{"formula": "LuScO3", "sg": "P3m1, #156", "xc": "DFT (LDA)", "volume per atom [Å^3/atom]": 11.2}
{"formula": "L12 Ni3Pd", "xc": "DFT (PBE)", "volume per atom [Å^3/atom]": 12.0}
{"formula": "ThGe2", "sg": "I4_1/amd, #141", "xc": "DFT (r2SCAN)", "volume per atom [Å^3/atom]": 22.9}
{"formula": "InN", "xc": "PET-OMat-S (machine-learned potential)", "volume per atom [Å^3/atom]": 16.1, "observed": "volume 15.39 Å³/atom (diffraction)"}
{"formula": "Al7InP4As2Sb2", "sg": "Cm", "xc": "PET-OMAD-S (machine-learned potential)", "volume per atom [Å^3/atom]": 23.6}
{"formula": "Sb3GaSe4Te2", "sg": "Cm, #8", "xc": "vdW-DF-C09", "volume per atom [Å^3/atom]": 27.3}
{"formula": "NbCoPb", "sg": "F-43m", "xc": "DFT (PBEsol)", "volume per atom [Å^3/atom]": 17.8}
{"formula": "SnPbGe2Se4", "sg": "Pm", "xc": "DFT (LDA)", "volume per atom [Å^3/atom]": 23.7}
{"formula": "Au2In4Ag3Sn", "sg": "Amm2, #38", "xc": "DFT (PBEsol)", "volume per atom [Å^3/atom]": 20.5}
{"formula": "Suzuki-type Na6CdCl8", "xc": "SevenNet-0+D3(BJ) (machine-learned potential)", "volume per atom [Å^3/atom]": 23.0}
{"formula": "VNiSi", "sg": "F-43m", "xc": "DFT (PBE)", "volume per atom [Å^3/atom]": 13.7}
{"formula": "monoclinic Ba2BiTaO6", "xc": "MACE-MPA-0 (machine-learned potential)", "volume per atom [Å^3/atom]": 16.3}
{"formula": "LuNi2B2C", "sg": "I4/mmm, #139", "xc": "PET-OMat-S (machine-learned potential)", "volume per atom [Å^3/atom]": 10.5}
{"formula": "NiCu4", "sg": "C2/m", "xc": "MACE-MPA-0 (machine-learned potential)", "volume per atom [Å^3/atom]": 11.8}
{"formula": "CsRbSnBr2I4", "sg": "Cm", "xc": "DFT (PBE)", "volume per atom [Å^3/atom]": 45.3}
{"formula": "CoNi3Si2", "sg": "P2_1/m, #11", "xc": "DFT (LDA)", "volume per atom [Å^3/atom]": 10.2}
{"formula": "ordered GaSb0.5P0.5", "sg": "P-4m2, #115", "xc": "PET-MAD-S 1.6 (machine-learned potential)", "volume per atom [Å^3/atom]": 24.3}
{"formula": "SnO2", "sg": "P6_222, #180", "xc": "DFT (PBEsol)", "volume per atom [Å^3/atom]": 22.7, "observed": "SnO2 (P42/mnm): volume 11.91 Å³/atom (diffraction)"}
{"formula": "TaVNb2O10", "sg": "P1, #1", "xc": "DFT (PBE)", "volume per atom [Å^3/atom]": 13.8}
{"formula": "Y2ScGaN4", "sg": "Cm, #8", "xc": "MACE-MPA-0 (machine-learned potential)", "volume per atom [Å^3/atom]": 13.1}
{"formula": "Sr2Cu3NiAs4", "sg": "C222, #21", "xc": "SevenNet-l3i5 (machine-learned potential)", "volume per atom [Å^3/atom]": 19.1}
{"formula": "ordered Ga0.5Al0.5P", "sg": "P3m1, #156", "xc": "DFT (PBE)", "volume per atom [Å^3/atom]": 20.9}
{"formula": "NbWC", "sg": "P3m1", "xc": "MACE-MPA-0 (machine-learned potential)", "volume per atom [Å^3/atom]": 13.1}
{"formula": "Ir4Pd4Ge3Si5", "sg": "Pm", "xc": "PET-OMat-S (machine-learned potential)", "volume per atom [Å^3/atom]": 15.4}
{"formula": "AuAlS3", "sg": "Cc", "xc": "PET-OMat-S (machine-learned potential)", "volume per atom [Å^3/atom]": 20.7}
{"formula": "FeNiSi2", "sg": "P2_1, #4", "xc": "PET-OMAD-S (machine-learned potential)", "volume per atom [Å^3/atom]": 10.8}
{"formula": "CuInAl", "sg": "F-43m", "xc": "DFT (PBE)", "volume per atom [Å^3/atom]": 18.9}
{"formula": "GeBiSbTe4", "sg": "R3m", "xc": "DFT (LDA)", "volume per atom [Å^3/atom]": 30.4}
{"formula": "ordered Mg0.5Cd0.5O", "sg": "P4/mmm, #123", "xc": "MACE-MPA-0 (machine-learned potential)", "volume per atom [Å^3/atom]": 12.0}
{"formula": "ordered Sn0.5Si0.5", "sg": "Imm2, #44", "xc": "GFN1-xTB (tight binding)", "volume per atom [Å^3/atom]": 27.0}
{"formula": "Ba6PbSnO2", "sg": "P4/mmm", "xc": "SevenNet-0+D3(BJ) (machine-learned potential)", "volume per atom [Å^3/atom]": 33.0}
{"formula": "half-Heusler ScPdSb", "sg": "F-43m, #216", "xc": "DFT (PBEsol)", "volume per atom [Å^3/atom]": 20.8}